We ran RS-DDH on perovskite MgGeO3 (Pnma) and found that its computed band-gap energy is 5.73 eV. When MgGeO3 (Pbca) is measured, the optical gap is 5.68 eV (polycrystal, 295 K, diffuse reflectance). We ran LAK on MgHg5Te6 (P3m1) (remark: doubtful: it includes the strain energy of another functional's geometry) and found that its formation enthalpy is -0.16 eV per atom. We ran mBEEF on Fe2Au6Ni (C2/m) and found that its magnetic moment per atom is 0.84 Bohr magnetons per atom. We ran rVV10 on C12H11Cl3CoN6 (P-1) (at 2 GPa) and found that its V/N is 10.5 Å3/atom. Experiment gives C12H11Cl3CoN6 (P-1) at ambient pressure a volume of 11.87 Å³/atom (100 K, diffraction). We ran r2SCAN+D3(BJ) on Cu2TiTe3 (P2_1/m) and found that its average Ti-site bond length (10 nearest neighbors) is 2.845 Å. When Sc3Zr2Co2 (C2/m) (at 4 GPa) is calculated with r2SCAN, the computed band-gap energy is 0.00 eV. When rock-salt LaN (Fm-3m) is calculated with CHGNet 0.3.0 (machine-learned potential), the incompressibility is 146 GPa. Experiment gives LaN (Fm-3m) a bulk modulus of 135 GPa (rocksalt (B1), powder, 300 K, high-pressure XRD). We ran PBEsol on Ti2NbVO8 (Pmmm) and found that its V/N is 10.6 Å3/atom. When Hf4FeCuP2 (Pm) is calculated with PBEsol, the density of states N(E) averaged over approximately E_F ± 0.2 eV is 0.637 states/eV per atom. We ran PET-OMat-S (machine-learned potential) on Cr2Fe (Cmcm) and found that its lowest zone-center optical phonon frequency (negative if imaginary) is 157.2 1/cm. When trirutile MgBi2O6 is calculated with PBEsol, the formation enthalpy is -1.35 eV per atom. We ran HISS on Ta6W5Nb (Immm) and found that its computed band-gap energy is 0.00 eV. When HfZrCu2Ga2 (P-6m2) (+1% uniaxial strain along [0001]) is calculated with BEEF-vdW, the density of states N(E) averaged over approximately E_F ± 0.4 eV is 0.686 states/eV per atom, the strain energy is 0.410 meV atom⁻¹ and the σ (uniaxial, tension positive) is 0.799 GPa. We ran optB86b-vdW on Ti2TaV3C4 (P-3m1) and found that its density of states N(E) averaged over approximately E_F ± 0.2 eV is 0.539 states/eV per atom, its degree of spin polarisation around E_F is 4.96 % and its largest on-site spin moment is 0.640 μB. We ran TM on CS2 (P-3m1) and found that its density of states N(E) averaged over approximately E_F ± 0.2 eV is 0.370 states/eV per atom and its mean Fermi velocity ⟨v_F⟩ is 7.275 10⁵ m/s. We ran r2SCAN on Pb2TiO4 (I4/mmm) (at 12 GPa) and found that its computed band-gap energy is 1.49 eV. When Zr3V3Ir2 (Pmm2) is calculated with PBEsol, the formation enthalpy is -0.32 eV per atom. When Mg2Al2MnS6 (C2/m) is calculated with PBEsol+SOC, the electron effective mass is 0.69 m_e. When GeSi10C5 (P3m1) (at 12 GPa) is calculated with r2SCAN, the density of states N(E) averaged over approximately E_F ± 0.4 eV is 0.228 states/eV per atom. When Hf3Mo2C2N3 (R3m) (at 7.5 GPa) is calculated with r2SCAN, the V/N is 11.1 Å3/atom. When X2-Sc2SiO5 (C2/c) (+0.75% biaxial strain in the (001) plane) is calculated with rigid-ion Morse (force field), the strain energy is 1.160 meV atom⁻¹ and the average in-plane stress (tensile positive) is 2.025 GPa. When SrCu (R-3m) is calculated with HSE06, the computed band-gap energy is 0.00 eV. When Nb3FeCu (Fmmm) is calculated with SOGGA, the density of states N(E) averaged over approximately E_F ± 0.2 eV is 1.215 states/eV per atom. We ran PET-OMat-S (machine-learned potential) on Mg3IrAu2 (P4/mmm) and found that its V/N is 17.0 Å3/atom.